Ga₂Al₂N₃As (P3m1, #156) | GGA-PBEsol (remark: doubtful: it includes the strain energy of another functional's geometry) | heat of formation -0.65 eV per atom
Sn₂GeS₆, two-dimensional crystal, constrained to the Sn₂GeSe₆ lattice | GGA-PBE | average nearest-neighbour interatomic distance 2.535 Å | thickness d from the bottommost to the topmost atom 2.788 Å | mean bond length between the S site and its 3 nearest neighbours 2.595 Å
HfZr₃O₈ (Amm2, #38), under biaxial strain of -1.5% in the (001) plane | GGA-PBEsol | computed lowest direct band-gap energy E_dir 4.276 eV
TiSiC2 (P3m1) | MACE-MPA-0 (machine-learned potential) | heat of formation -0.13 eV per atom
MoCoSi (F4̄3m, #216) | r²SCAN | magnetic moment 0.30 Bohr magnetons per atom
GdNi₂Si₂ (I4/mmm, #139) | PET-OMat-S (machine-learned potential) | volume 15.2 Å^3/atom
Ga₈Te₂Se₃S₃ (Cm, #8) | r²SCAN+D3(BJ) | heat of formation -0.63 eV per atom
Ga₃AlP₂As₂ (Pm, #6), under biaxial strain of +1.6% in the (001) plane | DFT-LDA | energy difference ΔE with respect to the unstrained lattice 5.743 meV atom⁻¹ | mean biaxial stress (tension positive) 2.698 GPa
Pb₂TiRuO₆ (I4/m, #87) | MACE-MPA-0 (machine-learned potential) (remark: without LO-TO splitting) | ω_max(Γ) 705 cm^-1
GaP (gallium phosphide) (P6̄m2, #187) | GGA-PBEsol | volume 17.1 Å^3/atom [experiment: GaP (F-43m): volume 20.24 Å³/atom (diffraction)]
MgZnO₂ (P6̄m2, #187) | r²SCAN | computed lowest direct band-gap energy E_dir 2.547 eV [experiment: MgZnO2 (alloy, P63mc): band gap 4.5 eV (film)]
TiCoSi (Pnma, #62) | WC | heat of formation -0.88 eV per atom